Calculated properties

Crystal; Symmetry; Functional; Formation enthalpy [eV/atom]; experiment
Janus SnSeS; P3m1; r2SCAN+rVV10; -0.5; -
zirconium copper phosphide (ZrCu2P2); P-3m1; r2SCAN meta-GGA; -0.8; -
δ-bismuth triborate; -; r2SCAN meta-GGA; -2.3; -
strontium diselenite; P-1; r2SCAN meta-GGA; -1.6; -
strontium cadmium arsenide (Sr2CdAs2); Cmc2_1; r2SCAN+rVV10; -1.2; -
lithium magnesium nitride; Pnma; r2SCAN meta-GGA; -0.8; -
barium zirconium niobium oxide (Ba3ZrNb2O9); P-3m1; r2SCAN meta-GGA; -3.3; -
CaIn2As2; R-3m; r2SCAN+rVV10; -0.8; -
SrCaCoP2O8; P-1; r2SCAN+U; -2.8; -
molybdenum nickel phosphide (MoNiP8); P-31c; r2SCAN meta-GGA; -0.3; -
NbTaMgBa3O9; P3m1; r2SCAN meta-GGA; -3.3; -
IrSbS4; C2/m; r2SCAN+rVV10; -0.4; -
ordered W0.25Mo0.75Te0.5Se0.5S; P3m1; r2SCAN+rVV10; -0.7; -
silver tantalum sulfide (AgTaS3); Cmcm; r2SCAN meta-GGA; -0.8; -
cesium beryllium chloride (Cs2BeCl4); Pnma; r2SCAN+rVV10; -2.2; -
strontium nickel phosphide (SrNi5P3); Cmcm; r2SCAN meta-GGA; -0.8; -
TaCaSbO6; P-31c; r2SCAN meta-GGA; -2.6; -
CrGe; P213; r2SCAN meta-GGA; 0.1; -
Sc2Ba3TeO9; P6_3mc; r2SCAN meta-GGA; -3.0; -
rubidium thorium fluoride (Rb2ThF6); P-62m; r2SCAN meta-GGA; -3.9; -
CrPdSbO6; P4_2nm; r2SCAN+U; -1.5; -
AgIn3Se5; P1; r2SCAN+rVV10; -0.6; -
AlSiO3; P-31m; r2SCAN meta-GGA; -2.9; -
Ge3SeS2; P2_1/m; r2SCAN+rVV10; -0.2; -
sodium palladium hydride (Na2PdH4); I4/mmm; r2SCAN meta-GGA; -0.3; -
Tl4SiS4; Cc; r2SCAN+rVV10; -0.6; -
Sr2MgMoO6; I4/m; r2SCAN meta-GGA; -2.9; -
strontium lanthanum oxide (SrLaO); C2/m; r2SCAN+rVV10; -2.0; -
strontium platinum iridium oxide (SrPtIrO6); P312; r2SCAN meta-GGA; -1.3; -
barium gadolinium copper telluride (BaGdCuTe3); Cmcm; r2SCAN+rVV10; -1.5; -
PuOBr; P4/nmm; r2SCAN meta-GGA; -2.9; formation enthalpy = -870.1 kJ/mol (298.15 K, NEA critical review)
Bi2Sr2O2Se3; C2/m; r2SCAN meta-GGA; -1.7; -